As measured, Zr4TiCN4 (alloy, Fm-3m) has a Young's modulus of 430 GPa (sound velocity) and a Poisson's ratio of 0.23 (sound velocity). Within PET-OMAD-S (machine-learned potential), Zr4TiCN4 (Immm) is found to have a G_Hill of 142.8 GPa, an E_VRH of 357.4 GPa and a VRH Poisson's ratio of 0.251.
Within PET-MAD-S 1.6 (machine-learned potential), InAl3N2As2 (Pm, No. 6) is found to have a G_Hill of 48.60 GPa, an E_VRH of 124.5 GPa, a highest zone-center phonon frequency of the computed cell of 678.4 cm⁻¹, a VRH Poisson's ratio of 0.281, a polycrystalline longitudinal sound velocity of 5.963 km s⁻¹ and a shear sound speed (polycrystalline) of 3.291 km s⁻¹.
Within GFN1-xTB (tight binding), Al4AsP3 (Cm, No. 8) is found to have a G_Hill of 35.39 GPa, an E_VRH of 90.64 GPa, a highest zone-center phonon frequency of the computed cell of 382.4 cm⁻¹, a ΔH_mix relative to AlAs (P63mc) and AlP (P63mc) of -20.40 meV atom⁻¹, a VRH Poisson's ratio of 0.281 and a Vickers hardness (empirical model) of 5.343 GPa.
Within r2SCAN, Sc2YInO6 (R3, No. 146) is found to have a G_Hill of 72.76 GPa, an E_VRH of 191.3 GPa, a highest zone-center phonon frequency of the computed cell of 622.5 cm⁻¹, a VRH Poisson's ratio of 0.315, a polycrystalline longitudinal sound velocity of 7.245 km s⁻¹ and a shear sound speed (polycrystalline) of 3.768 km s⁻¹.